{"compound": "GaAl5N6", "space_group": "P31m", "method": "PBEsol+D3", "reciprocal of the direction-averaged inverse hole effective mass [mₑ]": 0.633}
{"compound": "HfO2", "space_group": "P42/nmc", "system": "+1% biaxial strain in the (001) plane", "method": "GGA-PBE", "frequency of the lowest Γ-point optical mode (negative values denote imaginary frequencies) [1/cm]": -44.44, "average electronic part of the relative permittivity": 5.037, "orientationally averaged refractive index in the long-wavelength limit": 2.244, "birefringence (ne − no)": -0.144, "expt.": "unstrained HfO2 (phase not stated): electronic permittivity = 4 (from refractive index squared), refractive index = 2.122 (at 589 nm)"}
{"compound": "tetragonal AlIn5P6", "space_group": "P-4m2", "method": "PET-OMAD-S (machine-learned potential)", "GH [GPa]": 32.23, "Hill-averaged Young's modulus [GPa]": 83.37, "elastic constant C11 [GPa]": 117.2, "elastic constant C12 [GPa]": 31.09, "elastic constant C13 [GPa]": 53.50, "elastic constant C33 [GPa]": 94.29}
{"compound": "trigonal MnCo", "space_group": "P-3m1", "method": "MEAM (force field)", "volume [Å³ per atom]": 11.6}
{"compound": "tetragonal SrHCl", "space_group": "P4/nmm", "method": "GGA-PBE", "static dielectric constant κ": 9.8}
{"compound": "Hf2TaS3Se3", "space_group": "P3m1", "system": "-3.6% biaxial strain in the (0001) plane", "method": "PBE+D3(BJ)", "volume [Å³ per atom]": 20.5}
{"compound": "Zn4S3Se", "space_group": "P3m1", "method": "HSE06@PBE", "calculated smallest valence-to-conduction band gap at the same k-point [eV]": 2.732}
{"compound": "monoclinic TiZrO4", "space_group": "Pc", "system": "uniaxially strained by +1.5% along [100]", "method": "GGA-PBEsol", "calculated band gap [eV]": 2.87, "expt.": "unstrained TiZrO4 (alloy, Pbcn): band gap = 3.65 eV (diffuse reflectance at room temperature)"}
{"compound": "orthorhombic PdTiSi4", "space_group": "Amm2", "method": "SevenNet-l3i5 (machine-learned potential)", "frequency of the lowest Γ-point optical mode (negative values denote imaginary frequencies) [1/cm]": -29.56}
{"compound": "monoclinic ZrS3", "space_group": "P2_1/m", "method": "PET-OMat-S+D3(BJ) (machine-learned potential)", "GH [GPa]": 24.80, "Hill-averaged Young's modulus [GPa]": 62.31, "Poisson's ratio from the Hill-averaged bulk and shear moduli": 0.256}
{"compound": "orthorhombic In3Cu3Gd", "space_group": "Pmmn", "method": "PBE+U", "volume [Å³ per atom]": 19.9}
{"compound": "MoRu", "space_group": "P4/mmm", "method": "r²SCAN", "DOS near EF (about ±0.2 eV) [states/eV per atom]": 1.019, "average Fermi velocity [10⁵ m/s]": 6.164}
{"compound": "Ag2As2S3TeSe2", "space_group": "Cm", "method": "GGA-PBE", "DOS near EF (about ±0.2 eV) [states/eV per atom]": 0.308}
{"compound": "AlGa3P4", "space_group": "R3m", "method": "PBE+D3(BJ)", "ΔHf [eV per atom]": -0.49}
{"compound": "SrCaTi2O6", "space_group": "P4mm", "method": "PW91", "remark": "doubtful: it includes the strain energy of another functional's geometry", "ΔHf [eV per atom]": -3.15}
{"compound": "monoclinic Nb4Ta4As3P5", "space_group": "Pm", "method": "PET-MAD-S 1.6 (machine-learned potential)", "frequency of the lowest Γ-point optical mode (negative values denote imaginary frequencies) [1/cm]": 67.09}